Simulation summary

| Compound | Space group | Case | Theory | Remark | Result | experiment |
|---|---|---|---|---|---|---|
| Ca2Zn4Ga3Al | C222, #21 | Ge at the Ga position (5-fold site), 1 of 9 replaced | DFT-PBEsol | - | substitution energy -0.22 eV | - |
| Na2LaYTe4 | P2/m, #10 | - | DFT-PBEsol | - | shear modulus (Hill average) 17.56 GPa; Young's modulus (Hill average) 44.20 GPa; Poisson's ratio (Hill average) 0.259; longitudinal speed of sound in a polycrystal 3.260 km/s; transverse speed of sound in a polycrystal 1.861 km/s; elastic Debye temperature 193.7 K | - |
| CdHg4SeTe4 | Imm2, #44 | (1 0 0) facet, 9.1 Å thick film | DFT-PBEsol | - | surface energy 0.19 J/m2 | - |
| MoNi4 | I4/m, #87 | (1 0 1) facet, 8.9 Å thick film | DFT-r2SCAN | - | density of states within about 0.2 eV of the Fermi level 0.991 states/eV per atom | - |
| Cu7GaAl4 | P-1, #2 | (0 0 1) facet, 12.6 Å thick film | DFT-PBEsol | - | density of states within about 0.2 eV of the Fermi level 0.306 states/eV per atom | - |
| perovskite BiInO3 | Pna2_1, #33 | - | EV93 | - | calculated band gap 3.43 eV | - |
| Co2B | I4/mcm, #140 | - | DFT-PBEsol | - | density of states within about 0.2 eV of the Fermi level 1.049 states/eV per atom; spin polarisation near the Fermi level -49.29 %; largest spin moment on one atom 0.961 μB | ordered moment 0.764 μB (for Co, saturation magnetization) |
| Ca3IrO6 | R-3, #148 | - | DFT-r2SCAN | - | formation energy -2.30 eV/atom | - |
| HfBi2 | P4/nmm, #129 | - | DFT-r2SCAN | doubtful | density of states within about 0.4 eV of the Fermi level 0.334 states/eV per atom | - |
| Pd7CuAu | Cm, #8 | - | DFT-PBEsol | - | bulk modulus 197 GPa | - |
| Sn7SiGe8 | P1, #1 | Sb at the Ge position (site 2 of 8), 1 of 16 replaced | DFT-r2SCAN | - | lattice constant a 4.313 Å; lattice constant b 7.469 Å; lattice constant c 14.71 Å; mean distance from the doped site to its 4 nearest neighbours 2.819 Å; change in volume per atom 1.879 % | - |
| Li3AlGa2S6 | Cm, #8 | - | DFT-PBEsol | - | formation energy -1.02 eV/atom | - |
| TiNb3CN3 | R3m, #160 | (11-20) facet, 7.7 Å thick film | mTASK | - | calculated band gap 0.00 eV | - |
| Ag2ZnBr4 | P-42m | - | BLYP | - | bulk modulus 19 GPa | - |
| Ag3InTiSe4 | P-43m, #215 | neutral antisite Ag on the Ti sublattice, 36-atom supercell | TPSSh | - | calculated widest gap near the Fermi level 0.998 eV; net spin moment of the cell 3 μB; largest spin moment on one atom 0.191 μB | - |
| K2SCl6 | Fm-3m, #225 | - | DFT-PBEsol | - | static dielectric constant 10.1 | - |
| Sc6BSe5 | C2/m | S substituting for Se (site 3 of 3), 1 in 15 | r²SCAN+rVV10 | - | substitution energy -0.55 eV | - |
| ZrPdAs | P31m, #157 | Ti at the Zr position, 1 of 9 replaced | DFT-PBEsol | - | density of states within about 0.4 eV of the Fermi level 0.613 states/eV per atom | - |
| Ag4GeSb3Te8 | R-3m | neutral Ag vacancy (site 1 of 2), 32-atom cell | r²SCAN-L | - | density of states within about 0.4 eV of the Fermi level 0.347 states/eV per atom | - |
| Y3Pd3Ag2 | P6_3/mcm, #193 | (10-11) facet, 4.4 Å thick film | DFT-HSE06 | - | work function 2.90 eV | - |
| SrP3 | C2/m, #12 | - | DFT-r2SCAN | - | lattice constant a 9.192 Å; lattice constant b 7.337 Å; lattice constant c 5.750 Å; density 3.368 g/cm³; mean distance to the nearest neighbour 2.399 Å; β of the conventional cell 113.3 ° | a = 9.199 Å (quoted crystal data, on the paper's own axes) |
| CaPdAgSi2 | I-4m2, #119 | (1 0 0) facet, 4.2 Å thick film | DFT-r2SCAN | - | work function 3.63 eV | - |
| BiAlTe3 | P2_1/m, #11 | (0 0 1) facet, 21.4 Å thick film | DFT-HSE06 | - | calculated smallest direct gap 0.600 eV | - |
| CaMgAu2 | R-3m | (11-20) surface, 11.6 Å film | DFT (LDA) | - | density of states within about 0.2 eV of the Fermi level 0.396 states/eV per atom | - |
| HfSSe | Cm, #8 | two-dimensional structure, 1-layer-thick film | vdW-DF3-opt2 | - | formation energy -1.48 eV/atom | - |
| Cu8SnGe | P422 | - | PET-OMAD-S (machine-learned potential) | doubtful: the cell and its end members may not have kept one structure | energy of mixing from Cu4Ge and Cu4Sn in the P4/nbm structure 12.52 meV/atom | - |
| Ti2Au2Al3Ga | Fmmm | - | DFT-PBEsol | - | volume 15.6 Å³/atom | - |
| ScAl4N5 | I-4m2, #119 | neutral Al interstitial, 50-atom supercell, referenced to the pure elements | DFT (LDA) | doubtful: it includes the strain energy of another functional's geometry | formation energy 4.73 eV | - |
| In2CuGa | P4/mmm, #123 | - | HISS | doubtful: it includes the strain energy of another functional's geometry | energy of mixing from In3Ga and Cu3Ga in the Pm-3m structure 136.4 meV/atom | - |
| MnFe | P-3m1, #164 | - | MEAM (force field) | - | energy of mixing from Fe and Mn in the P6/mmm structure -88.12 meV/atom | - |
| Y8Ag2Ga | C2/m | - | DFT-PBEsol | - | density of states within about 0.4 eV of the Fermi level 0.914 states/eV per atom | - |
| LiMnCl3 | R-3 | - | SevenNet-0 (machine-learned potential) | - | bulk modulus 18 GPa | - |